Computed values

BEEF-vdW predicts that MgHg2ZnTe2S2 in Fmm2, No. 42 has a cell volume per atom of 29.6 Å³/atom. rVV10 gives YHTeSe in Pm a formation energy of -0.94 eV per atom. r2SCAN+rVV10 gives ZrAgGa in P63/mmc, No. 194 a calculated band gap of 0.00 eV. MS1 gives Ba2La2Ag2SeS5 in Cm (remark: doubtful: it includes the strain energy of another functional's geometry) a formation energy of -1.74 eV per atom. MEAM (force field) predicts that CoNi5 in P4/mmm, No. 123 (-0.8% uniaxial strain along [110]) has an E_strained − E_unstrained of 0.355 meV atom⁻¹ and a σ_uniaxial (tensile > 0) of -1.293 GPa. hybrid DFT (HSE06) predicts that TiNbMo4 in P-3m1, No. 164 has a cell volume per atom of 15.7 Å³/atom. PET-MAD-S 1.6 (machine-learned potential) predicts that Ga2Al2N3P in Cmm2, No. 35 has a bulk modulus B_0 of 160 GPa. DFT (PBEsol) gives Na3YO3 in Pm-3m, No. 221 (remark: without LO-TO splitting) a highest-frequency Γ mode without LO–TO splitting of 391 1/cm. Experiment gives NiTa2O6 (P42/mnm) an ordered moment of 1.6 μB (for Ni, 1.5 K, neutron powder diffraction). DFT (r2SCAN) gives NiTa2O6 in C2/m an arithmetic mean of the Voigt and Reuss shear moduli of 53.42 GPa, an E_VRH of 141.1 GPa, a max. atomic spin moment m_s of 1.702 μ_B, a ν_VRH of 0.321, a polycrystalline P-wave velocity of 5.057 km s⁻¹ and a S-wave velocity of the polycrystalline material of 2.598 km s⁻¹. SCAN0 gives B2CTe in I-42d (at 5 GPa) a calculated band gap of 1.71 eV. DFT (r2SCAN) predicts that RbHS in P21/m, No. 11 has a cell volume per atom of 26.6 Å³/atom. WC predicts that Hf2N2O in I4/mmm, No. 139 has a cell volume per atom of 17.1 Å³/atom. hybrid DFT (HSE06) predicts that Sc3Pd2Mg3Si in P-62m, No. 189 has a formation energy of -0.60 eV per atom. DD-r2SCANH predicts that BiVO4 in C2, No. 5 (remark: doubtful: the k-points may have missed a band edge, or a crossing of bands) has a calculated band gap of 5.29 eV. hybrid DFT (HSE06) gives RbGaF3 in P-1 a calculated band gap of 6.27 eV. DFT (PBEsol) predicts that α-AlAsO4 (+0.75% biaxial strain in the (0001) plane) (remark: without LO-TO splitting) has a highest-frequency Γ mode without LO–TO splitting of 992 1/cm. DFT (PBEsol) gives Mg2ScSn in P4/mmm, No. 123 a stiffness matrix element C13 of 28.88 GPa, a stiffness matrix element C33 of 108.5 GPa, a stiffness matrix element C44 of 50.62 GPa, a direction-averaged Drude plasma frequency of 4.506 eV, a basal-plane Drude plasma energy ħω_p of 4.650 eV and a bare c-axis plasma frequency ω_p,c of 4.204 eV. DFT (r2SCAN) gives Li5Ag in P-62m, No. 189 a lowest optical-branch frequency at the BZ center (negative for an imaginary mode) of 112.0 1/cm. PET-OMAD-S (machine-learned potential) gives InAl2Sn in Fm-3m, No. 225 a stiffness matrix element C11 of 41.49 GPa, a stiffness matrix element C12 of 59.82 GPa and a stiffness matrix element C44 of 12.15 GPa. r2SCAN+D3(BJ) gives AlGa3P2As2 in P3m1, No. 156 (at 4 GPa) a cell volume per atom of 20.3 Å³/atom. HSE03 gives BaHfAu2Ga2 in P-6m2 a calculated band gap of 0.00 eV. LAK predicts that RbCsMgBrCl3 in I4mm (+2% biaxial strain in the (001) plane) has a cell volume per atom of 31.9 Å³/atom. OFR2 predicts that Al2Y in I4/mmm, No. 139 has a cell volume per atom of 20.6 Å³/atom. LDA (VWN) predicts that HfNb in Cmmm, No. 65 has an electronic density of states near the Fermi level (within about 0.2 eV) of 1.612 states/eV per atom and an average Fermi velocity of 4.290 10⁵ m/s. hybrid DFT (HSE06) gives Sn3PbSi2 in Imm2, No. 44 (remark: without LO-TO splitting) a highest-frequency Γ mode without LO–TO splitting of 332 1/cm. DFT (r2SCAN) gives SnGe5S2Te4 in Cm, No. 8 (+1% uniaxial strain along [100]) an E_strained − E_unstrained of 0.318 meV atom⁻¹ and a σ_uniaxial (tensile > 0) of 0.375 GPa. In the lab, CuGaS0.5Se1.5 (alloy, I-42d) at ambient pressure shows an optical gap of 1.67 eV (absorption). r2SCAN+rVV10 gives Cu2Ga2Se3S in C2, No. 5 (at 1 GPa) a calculated direct gap E_g,dir of 0.830 eV. DFT-LDA predicts that BaSe2O6 in R3 has a formation energy of -0.98 eV per atom. PET-OMat-S (machine-learned potential) gives Ti5HfSb2 in P-4m2 a bulk modulus B_0 of 106 GPa. PBEsol+D3(BJ) predicts that Al2Ga2SnSb2Te in C2 has an energy relative to the composition-weighted average of Ga4SnSb2Te and Al4SnSb2Te in their I-42m forms of 1.388 meV atom⁻¹. optB88-vdW predicts that rock salt YN in Fm-3m, No. 225 (remark: without LO-TO splitting) has a highest-frequency Γ mode without LO–TO splitting of 194 1/cm. MS-PBEl predicts that In4AsSb3 in Amm2 has a cell volume per atom of 33.9 Å³/atom.